First-principles data

r²SCAN gives monoclinic Ti₃La₂Tl₂O₁₀ (C2/m) a computed direct band gap of 2.60 eV.
r²SCAN+U predicts that monoclinic FeCuLaSrO₅ (P2/m) has a computed direct band gap of 1.07 eV.
r²SCAN+D4 gives rhombohedral AsCl₃ (arsenous chloride) (R3̄) a computed direct band gap of 4.14 eV.
HSE06 gives CoAlO(AsO4) (C2/c) a computed direct band gap of 4.07 eV and a ρ_calc of 4.57 g/cm3.
HSE06 gives orthorhombic Pd₃Rb₂Se₄ (Fddd) a computed direct band gap of 1.80 eV.
HSE06 predicts that orthorhombic Al₃SeS₂Cl₃ (Pmn2₁) has a computed direct band gap of 4.70 eV.
PBE gives cubic Na₃VO₄ (trisodium vanadate) (P4̄3n) a computed direct band gap of 3.67 eV.
HSE06 gives M-YTaO4 (C2/c) a computed direct band gap of 5.91 eV. When YTaO4 (C2/c) is measured, the optical gap is 5.0 eV (single crystal, absorption edge from Tauc plots of polarized transmittance).
HSEsol gives cubic SnTlFrBr₆ (F4̄3m) a computed direct band gap of 2.40 eV and a ρ_calc of 5.60 g/cm3.
HSE06 predicts that rhombohedral IrAg₂LiF₆ (R3̄) has a computed direct band gap of 3.18 eV.
r²SCAN+rVV10 gives tetragonal TlCl₂ (P4/nbm) a computed direct band gap of 2.14 eV.
HSE06 predicts that monoclinic CsSbAsF₇ (P2₁) has a computed direct band gap of 5.93 eV.
HSE06 gives orthorhombic LaCa₂F₇ (Imm2) a computed direct band gap of 8.83 eV.
HSE06 gives orthorhombic Cs₂BaO₄ (Fddd) a computed direct band gap of 3.20 eV.
HSE06 predicts that triclinic Au₂LuLiCl₆ (P1̄) has a computed direct band gap of 3.48 eV.
HSE06 gives tetragonal IrSrBaH₅ (P4̄m2) a computed direct band gap of 1.12 eV.